Simulation summary

Task: estimate the DFT-PBEsol result for Al₂Co₂GeSi (P4/nmm) (2:2 superlattice).
Answer: calculated E_gap 0.00 eV

Q: What does DFT-r2SCAN give for SrCaVO3 (P2/c) (2 + 2 superlattice) (remark: not the ground state; doubtful)?
A: The harmonic average of the effective mass of holes over crystal directions is 9.149 m₀.

Task: estimate the r2SCAN+rVV10 result for PbSnZr₆ (P6̄m2) (1:1 superlattice).
Answer: near-Fermi-level density of states (DOS, window half-width ≈ 0.4 eV) 0.895 states/eV per atom

Task: estimate the DFT-r2SCAN result for GaLiNiRu (F4̄3m).
Answer: enthalpy of formation -0.17 eV/atom

Q: What does DFT-HSE06 give for MgN₃SbZn (Cm) (2:2 superlattice)?
A: The atomic volume is 13.2 Å³ per atom.

Q: What does PET-OMat-S (machine-learned potential) give for BaGe₂Ni₂Si₂SrZn₂ (P2) (2:2 superlattice)?
A: The enthalpy of formation is -0.37 eV/atom.

Q: What does GW (G₀W₀@HSE06) give for zinc-blende CGe?
A: The calculated E_gap is 2.53 eV.

Q: What does DFT-r2SCAN give for MoPt2Pd2 (C2/m)?
A: The atomic volume is 15.0 Å³ per atom.

Q: What does DFT-HSE06 give for ordered GaAs₀.₅Sb₀.₅ (R3̄m)?
A: The calculated E_gap is 0.00 eV.
Measurements on GaAs0.5Sb0.5 (alloy, F-43m) find a band gap of 0.81 eV.

Task: estimate the optB88-vdW result for ClH₂I₃LuY (P3m1) (1:1 superlattice).
Answer: harmonic average of the effective mass of holes over crystal directions 1.289 m₀

Q: What does vdW-DF3-opt2 give for GeMo₂SiTi₂ (P4mm)?
A: The near-Fermi-level density of states (DOS, window half-width ≈ 0.4 eV) is 0.882 states/eV per atom.

Task: estimate the PBEsol+DMFT result for CoRu₂Sc₃ (Cmmm).
Answer: calculated E_gap 0.00 eV

Q: What does HSE03 give for a two-dimensional structure of HNbS₂ (bilayer, parallel stacking, S over H)?
A: The calculated E_gap is 2.56 eV.

Q: What does DFT (LDA) give for BaFeO₆RuSr (R3̄m) (2:2 superlattice)?
A: The near-Fermi-level density of states (DOS, window half-width ≈ 0.4 eV) is 0.597 states/eV per atom, the spin polarisation in the vicinity of the Fermi level is 37.65 % and the largest atomic spin magnetic moment is 3.600 Bohr magnetons.

Task: estimate the DFT-r2SCAN result for Li2ReS3 (R-3c).
Answer: lattice parameter a 6.040 Å, lattice parameter c 16.71 Å, crystallographic density Dx 5.590 g/cm^3, mean NN distance 2.429 Å and mean bond length at the Re site for 6-fold coordination 2.413 Å

Q: What does DFT-PBEsol give for As₂CuLa₂Ni (P6̄m2)?
A: The enthalpy of formation is -1.02 eV/atom.

Task: estimate the PET-OMat-S (machine-learned potential) result for HfZrTi2Ir2 (Imm2) (1 + 1 superlattice).
Answer: atomic volume 17.5 Å³ per atom

Q: What does MS1 give for TiIrRh (P2/m) (1 + 1 superlattice)?
A: The near-Fermi-level density of states (DOS, window half-width ≈ 0.4 eV) is 0.623 states/eV per atom.

Q: What does DFT-r2SCAN give for SmInTe2 (R-3m)?
A: The net magnetic moment μ is 1.39 μ_B/atom.

Q: What does PET-OMat-S (machine-learned potential) give for PdPtSi (P4/nmm) (1:1 superlattice)?
A: The Hill-averaged shear modulus GH is 43.98 GPa, the polycrystalline Young's modulus (Hill) is 121.6 GPa, the Poisson's ratio (Hill) is 0.382, the polycrystalline longitudinal sound velocity is 4.462 km/s, the vt (polycrystal) is 1.947 km/s and the Debye temperature from elastic constants is 261.3 K.

Task: estimate the MACE-MPA-0 (machine-learned potential) result for VWNi8 (Pmmm) (1 + 1 superlattice).
Answer: atomic volume 11.6 Å³ per atom

Q: What does DFT-PBEsol give for CoNbPtRu (Pmmm)?
A: The enthalpy of formation is -0.39 eV/atom.

Q: What does evGW@r2SCAN give for GeSe₂ (I4̄2d)?
A: The onset of the high-absorption region (α ≥ 10/μm) is 3.646 eV, the reflectance R at λ = 589 nm is 20.20 %, the index of refraction at 589 nm is 2.633, the optical constant k at λ = 589 nm is 0.000, the index of refraction at 193 nm is 2.397 and the optical constant k at λ = 193 nm is 2.184.
As measured, GeSe2 (phase not stated) has a refractive index of 2.65 (at 589 nm, least principal value).

Task: estimate the HSE06+D3(BJ) result for PtSSe (P3m1).
Answer: calculated E_gap 0.47 eV

Q: What does DFT-PBEsol give for Au8CuAgIn2 (Pmmm) (1 + 1 superlattice)?
A: The calculated E_gap is 0.00 eV.

Q: What does DFT-r2SCAN give for WIr2 (C2/m)?
A: The lattice parameter a is 10.03 Å, the b lattice parameter is 2.760 Å, the lattice parameter c is 6.554 Å, the crystallographic density Dx is 21.45 g/cm^3, the mean NN distance is 2.710 Å and the lattice angle β of the conventional cell is 104.0 deg.

Q: What does N12-SX give for HfZr3Ti3In (P-6m2) (1 + 1 superlattice)?
A: The near-Fermi-level density of states (DOS, window half-width ≈ 0.4 eV) is 0.626 states/eV per atom.

Q: What does SevenNet-l3i5 (machine-learned potential) give for LaOS (Cmce)?
A: The atomic volume is 19.7 Å³ per atom.
Experiment gives LaOS (Cmce) a volume of 19.43 Å³/atom (diffraction).

Q: What does MACE-MPA-0 (machine-learned potential) give for Cu₄GaInMnZn (P4/mmm) (1:1 superlattice) (remark: doubtful: it relaxed to a cell whose proportions differ from the given one's by over 8%)?
A: The atomic volume is 14.2 Å³ per atom.

Q: What does DFT-PBEsol give for lithium niobate-type GeO₃Zn?
A: The enthalpy of formation is -1.62 eV/atom.

Task: estimate the DFT-PBEsol result for Ag₂P₂Sn (P3̄m1).
Answer: near-Fermi-level density of states (DOS, window half-width ≈ 0.4 eV) 0.410 states/eV per atom

Q: What does AM05 give for Ni₂Rh₄TaW (Amm2) (1:1 superlattice) (remark: doubtful: it includes the strain energy of another functional's geometry)?
A: The enthalpy of formation is -0.37 eV/atom.